DFT results

* PtPd2Au (P4/mmm, no. 123): HSEsol (remark: without LO-TO splitting) highest optical phonon frequency at Γ 213 1/cm
* AuCu5Sn2 (I4/mmm), on the lattice of AuCu5Ga2: PBEsol+D3(BJ) mean density of states in a window of roughly ±0.2 eV centred on E_F 0.244 states/eV per atom
* Ta8AlGaGe2 (P422, no. 89): vdW-DF2 V/N 18.0 Å³ per atom
* Cs4TeSeS4 (Cm, no. 8): SevenNet-l3i5 (machine-learned potential) minimum optical phonon frequency ω_min at the Γ point (imaginary modes negative) 17.32 1/cm
* CsRbMgSe2 (I-4m2): HSE06 calculated E_g^dir 2.147 eV, median energy of optical excitations 5.717 eV
* MgCu2GeTe4 (I-42m), at 2 GPa: LDA (remark: doubtful: the gap is so narrow that the bands may be crossed or inverted) calculated E_g 0.14 eV
* Cd2MgTe3 (Imm2, no. 44): r2SCAN (remark: without LO-TO splitting) highest optical phonon frequency at Γ 248 1/cm
* InNbF6 (Fm-3m, no. 225): SevenNet-0 (machine-learned potential) elastic stiffness c11 38.84 GPa, elastic stiffness c12 5.20 GPa, elastic stiffness c44 0.18 GPa
* Zn3CdP8 (P1, no. 1): PBEsol static ε_r 11.2
* TiPt2 (Cmcm, no. 63): EAM (force field) polycrystalline shear modulus in the Voigt-Reuss-Hill approximation 43.74 GPa, Hill Young's modulus E_H 122.6 GPa, ν_VRH 0.402, polycrystalline P-wave velocity 4.165 km s⁻¹, polycrystalline transverse sound velocity 1.688 km s⁻¹, Θ_D (elastic) 226.8 K
* Y2ZnSb4 (P-4m2, no. 115): r2SCAN V/N 26.4 Å³ per atom
* niobium trialuminide (NbAl3) (P4/mmm, no. 123): HISS mean density of states in a window of roughly ±0.2 eV centred on E_F 0.309 states/eV per atom, average Fermi velocity 7.778 10⁵ m/s
* HfRhIrSn (F-43m, no. 216): r2SCAN minimum optical phonon frequency ω_min at the Γ point (imaginary modes negative) 56.00 1/cm
* YCuHfS4 (Imma, no. 74), on the lattice of ScCuHfS4: r2SCAN (remark: doubtful: the gap is so narrow that the bands may be crossed or inverted) calculated E_g 0.10 eV
* CoPdGe2Si2 (R-3m, no. 166): PET-OMat-S (machine-learned potential) formation enthalpy -0.25 eV per atom
* PbSn2ZnTe4 (C2/m, no. 12), on the lattice of CdSn2ZnTe4: PBEsol mean density of states in a window of roughly ±0.2 eV centred on E_F 0.233 states/eV per atom
* Zn2CdS2Se (P3m1, no. 156): HSE06 (remark: doubtful) calculated E_g^dir 1.167 eV
* LuScTa2O8 (C2, no. 5), on the lattice of YLuTa2O8: r2SCAN (remark: without LO-TO splitting) highest optical phonon frequency at Γ 792 1/cm
* In3Se2S2 (C2/m, no. 12), -4.5% biaxial strain in the (001) plane: PET-OMat-S (machine-learned potential) V/N 23.5 Å³ per atom
* Pd2InAl (Fm-3m): HSE06 (remark: doubtful: it includes the strain energy of another functional's geometry) formation enthalpy -0.82 eV per atom
* GaAlAsBi (Pmc2_1, no. 26): PBEsol calculated E_g 0.00 eV
* Ta2MoWS8 (P1): rVV10 mean density of states in a window of roughly ±0.4 eV centred on E_F 0.491 states/eV per atom, polycrystalline shear modulus in the Voigt-Reuss-Hill approximation 34.18 GPa, Hill Young's modulus E_H 85.42 GPa, maximum phonon frequency at Γ (simulation cell) 386.1 1/cm, mixing enthalpy with respect to Cm TaWS4 and Cm TaMoS4 -0.792 meV per atom, ν_VRH 0.250
* YHfPt4Si2 (P-6m2): PBEsol elastic stiffness c33 276.9 GPa, elastic stiffness c44 84.51 GPa, ν_VRH 0.318, polycrystalline P-wave velocity 4.582 km s⁻¹, polycrystalline transverse sound velocity 2.366 km s⁻¹, Θ_D (elastic) 307.2 K
* CdHg2Zn2S5 (R3m, no. 160): PET-MAD-S 1.6 (machine-learned potential) (remark: without LO-TO splitting) highest optical phonon frequency at Γ 330 1/cm
* MgCd7C4 (P-43m): HSE06 (remark: doubtful: the cell and its end members may not have kept one structure) mixing enthalpy with respect to Fm-3m Mg2C and Fm-3m Cd2C -5.341 meV per atom
* MgV2I6 (C2/m): rVV10 polycrystalline shear modulus in the Voigt-Reuss-Hill approximation 11.84 GPa, Hill Young's modulus E_H 30.19 GPa, largest local magnetic moment (spin contribution) 2.756 μB, ν_VRH 0.275
* ZrSi4C2Ge3 (Imm2): r2SCAN V/N 16.9 Å³ per atom
* HfSnO4 (Pmmm, no. 47): PBEsol polycrystalline shear modulus in the Voigt-Reuss-Hill approximation 97.16 GPa, Hill Young's modulus E_H 252.4 GPa, ν_VRH 0.299, polycrystalline P-wave velocity 6.453 km s⁻¹, polycrystalline transverse sound velocity 3.457 km s⁻¹
* Mn2FeGa (F-43m, no. 216): HSE06 net magnetic moment μ 2.87 μ_B/atom [lab value: Mn2FeGa (tetragonal Heusler (D0_22-type), I4/mmm): saturation moment per atom 0.1775 μB (5 K, magnetometry)]
* La4Mg3Ga (R-3m, no. 166), at 1 GPa: r2SCAN a 5.488 Å, lattice parameter c 26.97 Å, ρ 4.945 g/cc, mean nearest-neighbour (NN) spacing 3.286 Å, minimum distance from Ga to its nearest neighbors 3.228 Å, longest Ga–X distance (X = first-shell neighbor) 3.321 Å
* CsLaO2 (R-3m, no. 166): LDA V/N 19.9 Å³ per atom
* Si5C3 (R3m, no. 160), -1% uniaxial strain along [0001]: rMS-RPBEl calculated E_g 0.00 eV